Computed values

- rhombohedral Bi₂Se₃: r2SCAN+rVV10 computed band gap Eg 0.38 eV [experimental value: band gap 0.27 eV (tetradymite, 298 K)]
- SnGeSeTe (Pmc2₁), ultrathin sheet, 1 layer: GLLB-SC computed band gap Eg 1.37 eV
- niobium arsenide NbAs (I4₁md), (100) face, 5.2 Å film: PBEsol work function 4.62 eV
- BiSb₃Te₆, neutral Te vacancy defect (site 4 of 6) in a sheet, 20-atom cell: PBEsol electron affinity χ 4.39 eV
- InGa₂PSb₂ (I-4m2), (100) face, 4.3 Å film: PBEsol electron affinity χ 4.22 eV
- Ge₂BiSbTe₅ (Cm), (010) face, 9.2 Å film: r2SCAN work function 4.74 eV
- β-LiAl, (110) face, 20.2 Å film: PBE average nearest-neighbor distance 2.733 Å, distance between the top and bottom atomic planes of the slab 18.37 Å, minimum distance between any two atoms 2.665 Å
- ordered GaSe₀.₅S₀.₅, ultrathin sheet: TPSS electron affinity χ 3.90 eV
- β-SrSi₂, (100) face, 4.4 Å film: PBEsol average nearest-neighbor distance 2.559 Å, distance between the top and bottom atomic planes of the slab 2.768 Å, minimum distance between any two atoms 2.312 Å
- strontium iron arsenide SrFe₂As₂ (I4/mmm): PBE (remark: doubtful) atomic volume 18.4 Å³ per atom [experimental value: volume 19.04 Å³/atom (diffraction)]
- ordered Sn₀.₁₂₅Ge₀.₄₃₇₅Si₀.₄₃₇₅ (C2), neutral Sn-on-Si antisite (next to 1 Ge and 3 Si), 32-atom cell: HSE06 computed largest spacing between adjacent energy levels near the Fermi level 0.973 eV, computed HOMO-LUMO gap 0.973 eV
- CsTlClI (P4mm), (110) surface, 6.8 Å film: r2SCAN+D3(BJ) valence band maximum below the vacuum level 5.19 eV